Simulation summary

Compound  Symmetry  System  Functional  Remark  Theoretical VBM–CBM gap [eV]  observed
ilmenite-type zinc metagermanate  #148  -1.5% biaxial strain in the (11-20) plane  r2SCAN+D3(BJ)  -  3.29  -
SrNbNO2  I4cm  -  vdW-DF3-opt1  -  1.15  SrNbNO2 (alloy, I4/mcm): band gap 1.9 eV (optical absorption edge)
Sb<sub>4</sub>Se<sub>4</sub>BrCl<sub>3</sub>  #156  -3.6% uniaxial strain along [1-100], other dimensions held  rVV10  -  0.71  -
Hf4TiS6Se4  P3m1  -  CAM-B3LYP  -  3.44  -
Cs<sub>2</sub>SiCl<sub>5</sub>Br  #107  on the lattice of Cs2GeCl5Br  HSE06  -  4.16  -
Sc<sub>2</sub>S  #129  +0.75% biaxial strain in the (100) plane  r2SCAN+D3(BJ)  -  0.00  -
MgPt2In  P4/mmm  on the lattice of MgNi2In  WC  -  0.00  -
NiRhF<sub>6</sub>  #148  -1.2% biaxial strain in the (0001) plane  HSE06  -  2.00  -
rock salt rubidium iodide  -  -  DD-PBE0  -  6.26  band gap 6.1 eV (rocksalt)
Hf<sub>2</sub>MoNi  #123  on the lattice of Hf2MoPd  HSE06  -  0.00  -
Ca3ZnO4  Pm  -  mBEEF  -  2.55  -
Sn<sub>4</sub>S<sub>7</sub>Se  #160  at 3 GPa  SCAN  -  1.16  -
Be<sub>2</sub>Zn<sub>2</sub>STe<sub>3</sub>  #25  -  HSE06  -  2.37  -
Sc<sub>4</sub>GeO<sub>8</sub>  #12  on the lattice of Ga4GeO8  HSE06  -  5.44  -
CdZn<sub>2</sub>STe<sub>2</sub>  #119  +3% uniaxial strain along [001], other dimensions held  PBEsol  -  0.62  -
Mg<sub>5</sub>ZnO<sub>6</sub>  #164  +2.25% biaxial strain in the (0001) plane, other dimensions held  SCAN  -  3.95  -
PbCd<sub>2</sub>Se<sub>3</sub>  #44  -  WC  -  1.40  -
FeGaSn  #216  -  r2SCAN-L  not the ground state; doubtful  0.00  -
NaInS<sub>2</sub>  #164  -  HSE06  -  2.96  NaInS2 (R-3m): band gap 2.3 eV
Sc4TiC4  I4/m  -  HSE06  -  0.00  -
ZnAsS3  C2/m  -  HSE06+D3(BJ)  -  2.68  -
Sn<sub>2</sub>TeSe<sub>2</sub>S<sub>4</sub>  #5  -  rVV10  -  0.36  -
CaGa<sub>3</sub>Al  #107  at 4 GPa  HSE06  -  0.00  -
PtTe<sub>5</sub>  #65  -  optB88-vdW  -  0.00  -
TiSi3O8  Pmmm  -  MS-B86bl  -  1.43  -
Rb2PbCl6  Fm-3m  -  MS-B86bl  -  1.84  -
Ca<sub>2</sub>YMg<sub>3</sub>  #123  -  HISS  -  0.00  -
ZnRhF<sub>6</sub>  #148  +1.6% biaxial strain in the (0001) plane  HISS  -  3.49  -
TaRuAl  #189  -  PBEsol  -  0.00  -
InSbSSe<sub>2</sub>  #156  -  r2SCAN+rVV10  -  0.61  -
Ru<sub>2</sub>IrNi<sub>2</sub>Al<sub>5</sub>  #99  +3% uniaxial strain along [100]  SCAN  -  0.00  -
VAg  Pmma  -  MS-B86bl  -  0.00  -